Computed values

formula  space group  experiment  method  volume [Å³/atom]
Pt4AsTe3  R-3m  -  r2SCAN  23.0
KF  F-43m, cubic  KF (Fm-3m): volume = 19.11 Å³/atom (diffraction)  r2SCAN  25.2
NaAlSe2  I-42d  NaAlSe2 (C2/c): volume = 24.88 Å³/atom (diffraction)  r2SCAN  26.2
Sb2O3  Pnma, orthorhombic  Sb2O3 (Fd-3m): volume = 17.34 Å³/atom (diffraction)  HSE06+D3  16.6
SnS  P2_1/m, monoclinic  SnS (Pnma): volume = 24.54 Å³/atom (diffraction)  HSE06+D3  22.7
PdK2Te2  Immm, orthorhombic  -  r²SCAN+rVV10  31.9
Rh  Amm2, orthorhombic  Rh (Fm-3m): volume = 13.75 Å³/atom (diffraction)  r2SCAN  14.1
Fe5Na4Ge7O24  P1, triclinic  -  r²SCAN+U  11.8
KTa30W4Sb4  P4/mmm  -  r²SCAN+rVV10  19.4
V6Mg6LiO13  R-3, rhombohedral  -  r2SCAN  9.4
Pb2Hg2Ti11B16  P-6m2, hexagonal  -  r2SCAN  11.4
Gd2V2O2Se3  R-3m  -  r2SCAN  18.4
Mo2MgO7  Pa-3, cubic  Mo2MgO7 (P21/c): volume = 15.68 Å³/atom (diffraction)  r2SCAN  17.8
Ni8Si8HTe8  R3m, rhombohedral  -  r2SCAN  19.9
Ti2Na2O5  Ima2, orthorhombic  -  r2SCAN  12.0
ZrK2O3  C2/m, monoclinic  ZrK2O3 (Pnma): volume = 18.20 Å³/atom (diffraction)  r2SCAN  15.4
Ba2BiScO6  Fm-3m  -  r2SCAN  14.7
Zr2Si2Te4Se3  P-1, triclinic  -  r²SCAN+rVV10  31.4
Cd2TeSe  Pmc21  -  HSE06  32.1
Pb3LiSiSe4Cl3  P6_3, hexagonal  -  HSE06  27.6
VNi12CuZn2  P4/mmm  -  r2SCAN  10.9
Au2Os2TaTi2  I4/mmm, tetragonal  -  r2SCAN  15.8
SrFr2F4  Pbam, orthorhombic  -  r²SCAN+rVV10  24.3
ReV2B2  Pmmn, orthorhombic  -  r2SCAN  10.1
TaHfBa2O6  P-3m1, trigonal  -  r2SCAN  14.1
Cs2Rb6K4Na2Si4Te3F24  R-3m  -  r2SCAN  22.1
LiCu7Mo3O20Cl  P1, triclinic  -  HSE06  13.5
MgCu2SiTe4  Pmn2_1, orthorhombic  -  r²SCAN+rVV10  26.1
Ta8Se7S7  R3  -  r²SCAN+rVV10  19.4
Ba2BeO3  C2/m  -  r2SCAN  17.2
MoV4Ni2O15  C2/m, monoclinic  -  r²SCAN+U+rVV10  11.1
AcAs  Fm-3m, cubic  -  r2SCAN  33.4